Calculated properties

Crystal	Space group	Method	Heat of formation [eV per atom]	lab value
kesterite CZGeS	-	optB86b-vdW	-0.49	-
Tl2Te3	Cc	r²SCAN, corrected for spin-orbit coupling	-0.15	Tl2Te3 (C2/c): formation enthalpy = -90.2 kJ/mol, or -0.187 eV per atom (at 298 K, by electromotive force measurements)